DFT-r2SCAN predicts that tetragonal Al6Y2Ca (space group I41/amd, tetragonal) has a mean linear thermal expansion at 300 K in the full quasi-harmonic approximation by r2SCAN of 12.9 10⁻⁶/K and a share of the positive part of the expansion at 300 K that modes with a negative Grüneisen parameter cancel, by r2SCAN of 0.00 %.
DFT-r2SCAN predicts that zircon-type GdAsO4 has a mean linear thermal expansion at 300 K in the full quasi-harmonic approximation by r2SCAN of 3.6 10⁻⁶/K and a share of the positive part of the expansion at 300 K that modes with a negative Grüneisen parameter cancel, by r2SCAN of 23 %.
DFT-r2SCAN predicts that trigonal Mn2CaP2 (space group P-3m1, trigonal) has a mean linear thermal expansion at 300 K in the full quasi-harmonic approximation by r2SCAN of 12.5 10⁻⁶/K, a share of the positive part of the expansion at 300 K that modes with a negative Grüneisen parameter cancel, by r2SCAN of 0.00 %, a lowest thermal expansion in any direction at 300 K by r2SCAN of 10.8 10⁻⁶/K and a highest thermal expansion in any direction at 300 K by r2SCAN of 14.3 10⁻⁶/K.
DFT-r2SCAN gives tetragonal AlRuLu2 (space group P4/mmm, tetragonal) a mean linear thermal expansion at 300 K in the full quasi-harmonic approximation by r2SCAN of 9.6 10⁻⁶/K, a share of the positive part of the expansion at 300 K that modes with a negative Grüneisen parameter cancel, by r2SCAN of 0.00 %, a lowest thermal expansion in any direction at 300 K by r2SCAN of 6.7 10⁻⁶/K and a highest thermal expansion in any direction at 300 K by r2SCAN of 14.3 10⁻⁶/K.
When MnO2 (P42/mnm) is measured, the linear thermal expansion coefficient is 8.53 10⁻⁶/K (powder, 298 to 673 K, high-temperature in situ X-ray diffraction in air). DFT-r2SCAN gives orthorhombic MnO2 (space group Pbca, orthorhombic) a mean linear thermal expansion at 300 K in the full quasi-harmonic approximation by r2SCAN of 4.9 10⁻⁶/K and a share of the positive part of the expansion at 300 K that modes with a negative Grüneisen parameter cancel, by r2SCAN of 1 %.
DFT-r2SCAN predicts that monoclinic Al3CrMoSi (space group C2, monoclinic) has a mean linear thermal expansion at 300 K in the full quasi-harmonic approximation by r2SCAN of 11.2 10⁻⁶/K and a share of the positive part of the expansion at 300 K that modes with a negative Grüneisen parameter cancel, by r2SCAN of 0.00 %.
DFT-r2SCAN gives Zr2Ni2Cu5 (space group C2/m) a mean linear thermal expansion at 300 K in the full quasi-harmonic approximation by r2SCAN of 12.3 10⁻⁶/K and a share of the positive part of the expansion at 300 K that modes with a negative Grüneisen parameter cancel, by r2SCAN of 0.00 %.
DFT-r2SCAN predicts that cubic Tc2WSi (space group Fm-3m, cubic) has a mean linear thermal expansion at 300 K in the full quasi-harmonic approximation by r2SCAN of 6.8 10⁻⁶/K and a share of the positive part of the expansion at 300 K that modes with a negative Grüneisen parameter cancel, by r2SCAN of 0.00 %.